- PbGe (F4̄3m): LDA density of states within about 0.2 eV of the Fermi level 0.179 states/eV per atom, mean Fermi velocity 8.404 10⁵ m/s
- CuFeC₂O₆ (R3̄), with the lattice vectors of MnFeC₂O₆: GGA-PBE elastic constant C11 135.9 GPa, elastic constant C12 100.9 GPa, elastic constant C13 38.44 GPa, elastic constant C33 98.92 GPa, elastic constant C44 -16.10 GPa, largest spin moment on one atom 3.701 μB
- Li₈GeO₆ (P6₃cm), uniaxial strain ∥ [11̄00]: +1%: PET-OMat-S (machine-learned potential) energy relative to the unstrained cell 0.348 meV/atom, uniaxial stress, positive in tension 1.156 GPa
- Sr₂SbPO₆ (Fm3̄m): GGA-PBE density 5.539 g/cm³, mean distance to the nearest neighbour 2.016 Å, lattice constant a 7.981 Å, mean distance from the Sr site to its 12 nearest neighbours 2.832 Å
- NaBiS₂ (R3̄m), (0001) in-plane biaxial strain of -1.6%: PET-MAD-S 1.6 (machine-learned potential) volume 24 Å³/atom
- InAl₄GaN₆ (P3m1), (101̄0) in-plane biaxial strain of +1%: LDA electron effective mass 0.33 m_e
- TiNiSi₂ (P4/mmm), (001) in-plane biaxial strain of +1.5%: GGA-PBEsol lattice constant a 3.832 Å, lattice constant c 3.457 Å, density 5.323 g/cm³, mean distance to the nearest neighbour 2.580 Å, shortest distance from Ti to its first shell of neighbours 2.580 Å, longest distance from Ti to its first shell of neighbours 2.709 Å
- Ag₃Cu₃N₂ (P4̄m2), uniaxial strain ∥ [110]: +1.5%, transverse dimensions constant: GGA-PBE hole mass (harmonic mean over directions) 0.285 m_e, energy relative to the unstrained cell 1.296 meV/atom, uniaxial stress, positive in tension 1.758 GPa
- InGaSSe, 2D sheet, under an in-plane biaxial strain of -1%: GGA-PBEsol computed band gap 2.0 eV
- elpasolite-type Rb₂NaAlF₆: PBE+D3(BJ) (remark: doubtful) hole mass (harmonic mean over directions) 4.391 m_e
- Na₂SnHfO₄ (Cm): rev-vdW-DF2 electron effective mass 0.43 m_e
- GeBiSbTe₄, 2D sheet, uniaxially strained by +3% along a shortest lattice vector: r²SCAN electron effective mass 0.15 m_e
- HfSi4C5 (Cm): PET-MAD-S 1.6 (machine-learned potential) bulk modulus 201 GPa
- ZnCdHfGeO₆ (R3), (0001) in-plane biaxial strain of +0.75%: PET-OMat-S (machine-learned potential) volume 11 Å³/atom
- In2GaYN4 (Pm), at 6 GPa: GLLB-SC electron effective mass 0.17 m_e
- Ta2O5 (I4/mmm), at 6 GPa: GGA-PBEsol computed band gap 1.7 eV [experimental value: Ta2O5 (phase not stated): band gap 4.0 eV (n-type)]
- CaCeFe₂O₆ (R32): GGA-PBE computed band gap 0.0 eV
- NiPTe3 (C2/m): rev-vdW-DF2 computed band gap 0.0 eV
- Mg₄SSeTe₂ (P3m1): GGA-PBE formation energy -1.1 eV/atom
- face-centered cubic Pd, external pressure of 4.5 GPa: revTPSS volume 14 Å³/atom [experimental value: Pd (Fm-3m) at ambient pressure: volume 14.75 Å³/atom (diffraction)]
- rock-salt TiN, uniaxial strain ∥ [111]: +0.5%: MEAM (force field) volume 10 Å³/atom [experimental value: unstrained TiN (Fm-3m): volume 9.49 Å³/atom (diffraction)]
- TiMoN (Cmmm): PET-OMat-S (machine-learned potential) formation energy -0.8 eV/atom
- Re2FeCu (Pmm2): vdW-DF-cx density of states within about 0.2 eV of the Fermi level 0.776 states/eV per atom, mean Fermi velocity 3.649 10⁵ m/s, spin polarisation near the Fermi level -5.97 %, largest spin moment on one atom 1.644 μB
- IrSb3 (Im-3): WC (remark: doubtful: the gap is so narrow that the bands may be crossed or inverted) computed band gap 0.1 eV